Cu2FeGeSe4 (I-42m): theory against experiment

Lattice constant c: calculated: DFT (r2SCAN) 11.01 Å | measured: 11.056 Å (tetragonal); 11.03 Å (tetragonal); 11.056 Å; 11.072 Å (tetragonal)
Density: calculated: DFT (r2SCAN) 5.48 g/cm³ | measured: 5.47 g/cm³ (tetragonal, calculated from X-ray cell)
Lattice constant a: calculated: DFT (r2SCAN) 5.607 Å | measured: 5.601 Å; 5.601 Å (tetragonal); 5.59 Å (stannite, 300 K); 5.591 Å (tetragonal)